First-principles data

Calculations on CdZn3S3Te in P3m1 (uniaxial strain ε = -1.5% along [1-100]) with PBEsol yield a minimum optical phonon frequency ω_min at the Γ point (imaginary modes negative) of 36.91 cm-1.
With optB88-vdW, we obtain for Ca3La3Rh3PdPt2 in C2 a density of electronic states g(E) within roughly 0.4 eV on either side of the Fermi level of 0.379 states/eV per atom.
Calculations on MnCr2Se4 in P-1 (-1% biaxial strain in the (001) plane) with PBEsol yield an atomic volume of 18.3 Å3/atom.
With HSE06, we obtain for Ni2PtCo in P4/mmm (remark: doubtful: the cell isn't fully relaxed) a B0 of 175 GPa.
With r2SCAN, we obtain for Ag3In in P-6m2 an atomic volume of 18.9 Å3/atom. Experiment gives Ag3In (Pm-3m) a volume of 17.79 Å³/atom (diffraction).
With r2SCAN, we obtain for CsLi2TaS4 in I-42m an orientationally averaged effective hole mass (harmonic average) of 1.316 m0 and a maximum zone-centre vibrational frequency of the computational cell of 435.5 cm-1.
Calculations on NbTiVSi6 in Fmm2 with r2SCAN yield an electron-phonon coupling constant λ of 0.442 and a mean free path of electrons at 300 K of 6.223 nm.
Calculations on SrCdSi in P63/mmc with HSE06 yield a minimum optical phonon frequency ω_min at the Γ point (imaginary modes negative) of 70.53 cm-1.
Calculations on SrPt2Zn3 in P6/mmm (under +2.25% shear between [11-20] and [1-100]) with PBEsol yield a minimum optical phonon frequency ω_min at the Γ point (imaginary modes negative) of 83.75 cm-1.
With mBEEF, we obtain for BeInAlSe3S in P1 a conduction-band effective mass of 0.24 m0.
With rVV10, we obtain for ReMo3S4Se2Te2 in P3m1 a formation enthalpy of -0.48 eV/atom.
With optB86b-vdW, we obtain for Hf2TaNbC4 in P2/m a density of electronic states g(E) within roughly 0.2 eV on either side of the Fermi level of 0.312 states/eV per atom.